monoclinic HfO2, +3% biaxial strain in the (100) plane / GW (G0W0 from PBE) / calculated band gap: 5.45 eV; vs measured: unstrained HfO2 (P21/c): band gap = 5.9 eV
SrCo2O3 (Cmmm), +1.6% biaxial strain in the (010) plane, other dimensions held / DFT (PBE) / electronic density of states near the Fermi level (within about 0.2 eV): 0.905 states/eV per atom / spin polarization near the Fermi level: -71.88 % / largest single-site spin moment (m_max): 1.545 μB / E_strain: 3.946 meV per atom / mean in-plane stress (negative in compression): 3.149 GPa
CuGaS2 (P3m1), +2% biaxial strain in the (10-10) plane, other dimensions held / PET-OMAD-S (machine-learned potential) / E_strain: 7.990 meV per atom / mean in-plane stress (negative in compression): 3.264 GPa
Zn3SSe2 (I-4m2) / Stillinger-Weber (force field) / K0: 76 GPa